Experiment gives ZnGa2O4 (Fd-3m) a thermal conductivity of 22.13 W/(m K) (spinel, single crystal, 298 K). Calculations on ZnGa2O4 [Fd-3m] (temperature: 300) with Boltzmann equation in PET-MAD, on a structure that the potential relaxed and DFT didn't yield a direction-averaged lattice thermal conductivity at 300 K from the phonon BTE with a machine-learning interatomic potential of 21.06 W m-1 K-1, a largest eigenvalue of the κ_l tensor at 300 K (MLIP + BTE) of 21.06 W m-1 K-1, a smallest eigenvalue of κ_lat (ML potential, phonon BTE, T = 300 K) of 21.06 W m-1 K-1, a κ_L,max/κ_L,min at 300 K (MLIP, BTE) of 1.00, a MLIP-BTE average κ_lat at 300 K with no isotope scattering of 21.51 W m-1 K-1 and an average fractional linewidth Γ/ω at T = 300 K from the phonon BTE with an ML potential of 1.61 %.
Calculations on the scandium bismuth telluride Sc₄Bi₃Te [Cmmm] with r²SCAN yield a ΔE_f of -0.96 eV/atom.
With DD-RSH-CAM with spin-orbit coupling, we obtain for K₂Zn₃SiAs₄ [C222] a calculated band gap of 1.18 eV.
With r²SCAN+D4, we obtain for Ge2Po [Cmcm] a shear modulus μ of 18 GPa and a Young's modulus of elasticity of 48 GPa.
Calculations on La₃O₃Se [R3̄] with r²SCAN+rVV10 with the gap of HSE06, with independent particles yield a film extinction coefficient at 193 nm of 1.17 and a Re(ñ) of the film at 193 nm of 2.36.
When CuGaS2 (I-42d) is measured, the thermal conductivity is 9.3 W/(m K) (295 K). Calculations on chalcopyrite CuGaS₂ (temperature: 300) with r²SCAN yield a r2SCAN-BTE phonon thermal conductivity at 300 K, maximised over all directions of 12.00 W m-1 K-1, a mean κ_lat at 300 K with no phonon–isotope scattering (r2SCAN phonon BTE) of 11.11 W m-1 K-1, a 4-phonon to total scattering rate ratio for heat-carrying modes (phonon BTE, r2SCAN, 300 K) of 13.7 %, a cutoff MFP giving half of the total lattice thermal conductivity at 300 K by the BTE with the r2SCAN meta-GGA of 216.6 nm, a lattice contribution to the thermal conductivity along a at 300 K (Boltzmann transport, r2SCAN functional) of 10.56 W m-1 K-1 and a κ_L along b at 300 K (r2SCAN, phonon BTE) of 10.56 W m-1 K-1.
With G0W0@r²SCAN, we obtain for Ga2GeTe [I-42d] (start: r²SCAN) a G0W0-corrected r2SCAN minimum direct band gap of 1.33 eV and a direct QP gap minus fundamental QP gap (G_0W_0 from r2SCAN) of 0.00 eV.
Calculations on the palladium antimonide PdSb₂ [Pa3̄] with r²SCAN+rVV10 yield a magnetic moment of 0.00 μB per atom.